MnPS3 (space group C2/m)
functional: B3LYP
remark: it relaxed far from the starting structure; in its own antiferromagnetic order
magnetic moment: 0.0 μB per atom

T1-Mo5Si3
functional: revPBE+D3
formation energy: -0.5 eV per atom
experimental value: formation enthalpy -305.6 kJ/mol, or -0.3959 eV/atom (298 K, direct synthesis calorimetry)

LiBa4Ga5Se12 (space group P-421c, no. 114)
functional: rVV10
lattice constant a: 13.828 Å
lattice constant c: 6.599 Å
experimental value: a = 13.591, c = 6.515 Å (93 K, diffraction)

BaZnOS (space group Cmcm, no. 63)
functional: PBEsol
theoretical band gap: 2.1 eV
experimental value: band gap 3.9 eV (powder, diffuse reflectance)

α-BeCl2 (space group Ibam)
functional: HSEsol
volume: 26 Å³ per atom
experimental value: volume 22.58 Å³/atom (diffraction)

Tl4Ta2S11 (space group P-1, no. 2)
functional: HSE06, corrected for spin-orbit coupling
theoretical least direct gap: 2.36 eV

fcc Rh
functional: r²SCAN+rVV10
lattice constant a: 3.788 Å
experimental value: a = 3.8 Å (fcc, 298 K)

Co2FeSi (space group Fm-3m, no. 225)
functional: PBEsol
magnetic moment: 1.3 μB per atom
experimental value: saturation moment per atom 1.492 μB (L2_1 Heusler, 5 K, SQUID magnetometry)

CsSmGeSe4 (space group P212121, no. 19)
functional: PBEsol
remark: 4f levels left out
theoretical band gap: 1.6 eV
experimental value: band gap 2.2 eV

B19 TiPt (space group Pmma)
functional: r²SCAN
cohesive energy: 6.17 eV per atom

AuI (space group P42/ncm)
functional: LAK
remark: it relaxed far from the starting structure
volume: 39 Å³ per atom
experimental value: volume 32.48 Å³/atom (diffraction)

KFeO2 (space group Pbca, no. 61)
functional: PBEsol
formation energy: -1.5 eV per atom
experimental value: formation enthalpy -691 kJ/mol (298 K, thermochemical tables)

InI (space group Cmcm)
functional: r²SCAN
lattice constant a: 4.875 Å
lattice constant c: 4.816 Å
experimental value: a = 4.763, b = 12.781, c = 4.909 Å (diffraction, on the paper's own axes)

ferroelectric LiNbO3 (space group R3c, no. 161)
functional: vdW-DF2
isotropic shear modulus: 58.3 GPa
isotropic Young's modulus: 148 GPa
isotropic Poisson's ratio: 0.266
elastic constant C11: 186 GPa
elastic constant C12: 62.2 GPa
elastic constant C13: 60.6 GPa
experimental value: shear modulus 66.86 GPa (trigonal, single crystal, 298 K, Hill average of single-crystal constants, adiabatic, ultrasonic pulse), Young's modulus 170 GPa, Poisson's ratio 0.261 (trigonal, single crystal, 298 K, Hill average of single-crystal constants, adiabatic, ultrasonic pulse), C11 203 GPa (single crystal), C12 53 GPa (single crystal), C13 72 GPa

Fe2MnSi (space group Fm-3m, no. 225)
functional: PBE
remark: in its own antiferromagnetic order
magnetic moment: 0.0 μB per atom
experimental value: saturation moment per atom 0.4625 μB (2 K, spontaneous magnetization)

LaNi12B6 (space group Cmc21, no. 36)
functional: MS2
magnetic moment: 0.0 μB per atom

LaIn3 (space group Pm-3m, no. 221)
functional: PBEsol
volume: 26 Å³ per atom

Li2Pt3B (space group P4332, no. 212)
functional: HSE06, corrected for spin-orbit coupling
formation energy: -0.6 eV per atom

Co2MnGe (space group Fm-3m, no. 225)
functional: r²SCAN
cohesive energy: 4.41 eV per atom

CeCu2Si2 (space group I4/mmm, no. 139)
functional: r²SCANh
remark: in its own antiferromagnetic order
magnetic moment: 0.0 μB per atom

Li2SiO3 (space group Cmc21, no. 36)
functional: revPBE+D3
lattice constant a: 9.304 Å
lattice constant b: 5.333 Å
lattice constant c: 4.655 Å
experimental value: a = 9.36, b = 5.395, c = 4.675 Å (diffraction, on the paper's own axes)

frankdicksonite (BaF2)
functional: RPBE
volume: 21 Å³ per atom
experimental value: volume 19.86 Å³/atom (diffraction)

LiMgVO4 (space group Cmcm, no. 63)
functional: PBEsol
volume: 11 Å³ per atom
experimental value: volume 10.80 Å³/atom (293 K, diffraction)

Hg7InS6Cl5 (space group P-1, no. 2)
functional: r²SCAN+rVV10
lattice constant a: 7.410 Å
lattice constant b: 10.382 Å
lattice constant c: 13.747 Å
cell angle α: 108.74 degrees
cell angle β: 104.99 degrees
cell angle γ: 93.90 degrees

L21 Rh2MnGe
functional: HSEsol
volume: 13 Å³ per atom

tetragonal NaBH4 (space group P42/nmc, no. 137)
functional: revTPSS
bulk modulus: 19 GPa
experimental value: bulk modulus 22.2 GPa (tetragonal)

alpha-CsCl, on the r2SCAN+rVV10 structure
functional: G0W0 from r²SCAN
theoretical band gap: 8.4 eV
experimental value: band gap 8.0 eV

AlB2-type MnB2
functional: SCAN
volume: 8 Å³ per atom
experimental value: volume 7.93 Å³/atom (diffraction)

Cs2CuCl4 (space group Pnma, no. 62)
functional: r²SCAN+rVV10
isotropic shear modulus: 6.25 GPa
isotropic Young's modulus: 16.7 GPa
isotropic Poisson's ratio: 0.334
elastic constant C11: 30.3 GPa
elastic constant C12: 7.8 GPa
elastic constant C13: 12.7 GPa

ZrB12 (space group Fm-3m)
functional: optB86b-vdW
lattice constant a: 7.401 Å
experimental value: a = 7.408 Å

BaIn2O4 (space group P21/c, no. 14)
functional: RPBE
lattice constant a: 10.677 Å
lattice constant b: 5.975 Å
lattice constant c: 14.848 Å
cell angle β: 110.42 degrees

perovskite PrScO3
functional: r²SCAN+D3
formation energy: -3.8 eV per atom